Computed values

With PBEsol+D3(BJ), we obtain for tetragonal Rb2MgCdAs2 (P-4m2) a mean electron mass of 0.10 electron masses.

With hybrid DFT (HSE06), we obtain for orthorhombic In4S4TeSe (Imm2) an energy of mixing from In2S2Te and In2S2Se in the I41md structure of 0.920 meV/atom.

Calculations on trigonal MgZnS2 (P3m1) (at 2 GPa) with B3LYP yield a computed smallest direct gap of 4.069 eV.

With hybrid DFT (HSE06), we obtain for rhombohedral NaPt2Se3 (R-3m) an energy of formation of -0.73 eV per atom.

Calculations on tetragonal VTiTaO6 (P4_2nm) with hybrid DFT (HSE06) (remark: doubtful: it includes the strain energy of another functional's geometry) yield an energy of formation of -3.01 eV per atom.

With PET-OMAD-S (machine-learned potential), we obtain for EuGe2-type BaSi2 (-0.75% equibiaxial strain in (0001)) a volume of 24.4 Å³ per atom. As measured, unstrained BaSi2 (P-3m1) has a volume of 25.20 Å³/atom (diffraction).

With DFT (r2SCAN), we obtain for cubic MgScPdNi (F-43m) a lowest optical phonon at the zone centre (negative if imaginary) of 116.8 cm⁻¹, an electron-phonon coupling constant λ of 0.350 and an electrons' mean free path at 300 K of 7.899 nm.

Calculations on NbTa4 (I4/mmm) with DFT (r2SCAN) yield a resistivity times mean free path, ρλ (along c) of 5.165 10⁻¹⁶ Ω m².

With LAK, we obtain for monoclinic Sc2CuAgSe4 (Cm) (at 1.5 GPa) a computed smallest direct gap of 1.268 eV.

With DFT (PBEsol), we obtain for LiCuGa2Se3S (Cm) a volume of 21.1 Å³ per atom.

With hybrid DFT (HSE06), we obtain for rhombohedral Ba2PtAl2 (R-3m) a computed band gap of 0.00 eV.

With DFT (LDA), we obtain for monoclinic Hf2TaN3 (C2/m) a density of states within about 0.4 eV of the Fermi level of 0.317 states/eV per atom.

With r2SCAN-L, we obtain for monoclinic SrInClBr2 (P2_1/m) a hole mass (harmonic mean over directions) of 5.136 m_e.

With DFT (PBEsol), we obtain for tetragonal Sr2TaO4 (I4/mmm) (at 2 GPa) a computed band gap of 0.00 eV.

With hybrid DFT (HSE06), we obtain for monoclinic CaYTeSe (Cm) a computed band gap of 0.00 eV.

Calculations on rhombohedral Hg2Zn3S5 (R3m) with hybrid DFT (HSE06) yield a computed band gap of 1.57 eV.

Calculations on MoN (P63/mmc) with LDA (VWN) yield a density of states within about 0.2 eV of the Fermi level of 0.388 states/eV per atom.

With HSEsol, we obtain for tetragonal IrPt4 (I4/m) a computed band gap of 0.00 eV.

Calculations on hexagonal La2CuZnSi2 (P-6m2) with AM05 yield a density of states within about 0.2 eV of the Fermi level of 0.855 states/eV per atom.

Calculations on triclinic Na2InSbI3Br3 (P1) with DFT (PBEsol) yield a hole mass (harmonic mean over directions) of 0.319 m_e, a shear modulus (Hill average) of 4.44 GPa, a Young's modulus (Hill average) of 12.07 GPa, a highest zone-centre vibration of the computed cell of 159.1 cm⁻¹, an energy of mixing from Na2InSbI6 and Na2InSbBr6 in the R3 structure of 9.989 meV/atom and a Poisson's ratio (Hill average) of 0.358.

With r2SCAN+rVV10, we obtain for tetragonal FeCo2Pt (P4/mmm) an energy of formation of -0.17 eV per atom.

With vdW-DF3-opt1, we obtain for epsilon-Hf3N2 an energy of formation of -1.69 eV per atom.

With DFT (PBEsol), we obtain for Nb2RuAl3 (P63/mmc) a volume of 15.2 Å³ per atom.

Calculations on trigonal Mg8SeTe7 (P3m1) with DFT (PBEsol) yield a hole mass (harmonic mean over directions) of 0.596 m_e.

Calculations on HfMoS3Te (P3m1) (+1.6% biaxial strain in the (0001) plane) with rev-vdW-DF2 yield a lowest optical phonon at the zone centre (negative if imaginary) of 34.37 cm⁻¹.

With DFT (r2SCAN), we obtain for LuIn2Te2S2 (Cm) a volume of 28.0 Å³ per atom.

Calculations on Ra2SeF2 (I4/mmm) with r2SCAN+SOC yield an energy of formation of -3.32 eV per atom.

Calculations on monoclinic Sc4Pb3Ge (Cm) with DFT (PBEsol) yield a computed band gap of 0.00 eV.

Calculations on ZnAl2O4 spinel (Fd-3m) with r2SCAN+D4 yield a highest zone-centre vibration of the computed cell of 788.0 cm⁻¹.

Calculations on cubic IrGe (P2_13) with DFT (r2SCAN) yield a volume of 14.5 Å³ per atom. In experiments on IrGe (Pnma), the volume is 15.37 Å³/atom (diffraction).

Calculations on tetragonal W3Fe5 (P4/mmm) (at 4.5 GPa) with hybrid DFT (HSE06) yield a net moment of 1.39 μB per atom.

With DFT (PBEsol), we obtain for chalcopyrite ZnSiP2 (I-42d) (+0.8% [100] uniaxial strain) an energy relative to the unstrained cell of 0.362 meV/atom and a uniaxial stress, positive in tension of 0.827 GPa.